formula; symmetry; system; experiment; method; remark; volume [Å³ per atom]
manganese metagermanate; R3c; 2.5 GPa; MnGeO3 (Pbca) at ambient pressure: volume 12.20 Å³/atom (diffraction); DFT (PBEsol); not the ground state; 9.9